Computed values

At the HSEsol level, the alpha-PbCl2-type MnF₂ (001) surface (t_film = 3.4 Å) (remark: not the ground state) shows a calculated VBM–CBM gap of 4.69 eV. When bulk MnF2 (rutile, P42/mnm) is measured, the band gap is 9.0 eV. At the HSE12s level, InCdAgSe₃ [Cm] shows a calculated VBM–CBM gap of 0.89 eV. According to HSE12s, ZnCu₂Au [Pmm2] has a calculated VBM–CBM gap of 0.00 eV. According to DFT-HSE06, the SnLaMg₂Ge (100) surface [I4mm] (t_film = 6.6 Å) has a calculated VBM–CBM gap of 0.00 eV. According to GW (G₀W₀@r²SCAN), tetragonal rutile SnO₂ has a calculated VBM–CBM gap of 3.11 eV. As measured, SnO2 (P42/mnm) has a band gap of 3.6 eV (300 K, optical). At the HSEsol level, the MnCoCaGe₂ (100) surface [I4̄m2] (t_film = 5.9 Å) shows a calculated VBM–CBM gap of 0.00 eV. According to mTASK, the (100) surface of NaAg4Cl5 [I4/mmm] (5.8 Å film) (remark: doubtful: the cells may differ in a second way, such as a distortion that only some of them made, so their differences needn't come from the stated change) has a calculated VBM–CBM gap of 2.90 eV. According to DFT (LDA), Cd₃SSeTe [Cc] has a calculated VBM–CBM gap of 0.40 eV. At the optPBE-vdW level, Sr4In2Au6SnGe7 [I-42m] shows a calculated VBM–CBM gap of 0.00 eV. According to TPSSh, SnCdAg₂S₂Se₂ [P1] has a calculated VBM–CBM gap of 0.70 eV. According to DFT-HSE06, the Pd₆La₂B (0001) surface [R3̄m] (t_film = 20.5 Å) has a calculated VBM–CBM gap of 0.00 eV. According to r²SCAN+D3(BJ), Sc₄GaC₂Bi [P6̄m2] has a calculated VBM–CBM gap of 0.00 eV. According to DFT-HSE06, the SnYCsCl₆ (112̄0) surface [P312] (t_film = 3.6 Å) has a calculated VBM–CBM gap of 4.01 eV. According to r²SCAN+rVV10, PdNiPt₄Ir₆ [P1̄] has a calculated VBM–CBM gap of 0.00 eV. At the r²SCAN+SOC level, the (010) surface of HfNb3C2N2 [Cm] (6.1 Å film) shows a calculated VBM–CBM gap of 0.00 eV. At the HSE12 level, the Zr₂O (112̄0) surface [P3̄m1] (t_film = 8.2 Å) shows a calculated VBM–CBM gap of 0.00 eV. According to DFT-r2SCAN, the AlAg₃ (112̄0) surface [R3̄m] (t_film = 7.2 Å) has a calculated VBM–CBM gap of 0.00 eV. At the DFT-HSE06 level, Zr4Pd2Bi3Sb3 [Fmm2] shows a calculated VBM–CBM gap of 0.00 eV. According to revTPSS, A15 Cr3Rh [Pm-3n] has a calculated VBM–CBM gap of 0.00 eV. Experiment gives it a band gap of 0 eV (A15, a metal, no gap). At the DFT-HSE06 level, the (110) surface of HfZr2Cu [P4/mmm] (11.1 Å film) shows a calculated VBM–CBM gap of 0.00 eV. According to DFT-r2SCAN, the GaZnNO (010) surface [Pmc2₁] (t_film = 16.7 Å) has a calculated VBM–CBM gap of 1.45 eV. According to DFT-HSE06, the Al₄CuMo (101) surface [P4/mmm] (t_film = 6.7 Å) has a calculated VBM–CBM gap of 0.00 eV. According to DFT-HSE06, the (110) surface of BeCN2 [I-42d] (10.9 Å film) has a calculated VBM–CBM gap of 5.78 eV. According to DFT-r2SCAN, TlHgKTe [F4̄3m] has a calculated VBM–CBM gap of 1.52 eV.